Calculated properties

At the PET-OMat-S (machine-learned potential) level, La2SnSe (R-3m) shows a K_0 of 52 GPa.

At the PBEsol level, SrLiAuGeS2Se2 (P1) shows a K_0 of 36 GPa.

According to PBEsol, MnVCo6Ga4 (C2/m) has a K_0 of 208 GPa.

At the PBEsol level, PbSiS₂Se₂ (C2, No. 5) shows a K_0 of 15 GPa.

According to PBEsol, Ni2CuAl (P4/mmm) has a K_0 of 189 GPa.

At the PBEsol level, CaPdGa6 (P4/mmm) shows a K_0 of 74 GPa.

At the PBEsol level, Y₄GaN₅ (Immm, No. 71) shows a K_0 of 171 GPa.

According to PET-OMat-S (machine-learned potential), KMg₂Cd₂P₃ (R-3m, No. 166) has a K_0 of 40 GPa.

According to PBEsol, Ca₄Zn₄SiGe₃ (Imm2, No. 44) has a K_0 of 56 GPa.

According to PET-OMat-S (machine-learned potential), TiRuAl2 (F-43m) has a K_0 of 162 GPa.

At the HSE06 level, CaMg2Zn3 (P4/mmm) shows a K_0 of 41 GPa.

At the PBEsol level, GaPV₂O₈ (C2/m, No. 12) shows a K_0 of 98 GPa.

At the PBEsol level, TaHf₂Mo₃Al₂ (C2, No. 5) shows a K_0 of 175 GPa.

According to PBEsol, Mg3RuNi2In3 (P-62m) has a K_0 of 88 GPa.

According to PBEsol, AgHgAlTe3 (Cm) has a K_0 of 46 GPa.

At the PBEsol level, ordered Hf₀.₅Ti₀.₅O₂ (P2₁/m, No. 11) shows a K_0 of 163 GPa. Experiment gives Hf0.5Ti0.5O2 (columbite-type (alpha-PbO2), disordered cations, Pbcn) a bulk modulus of 147 GPa (ceramic, 300 K, high-pressure x-ray diffraction).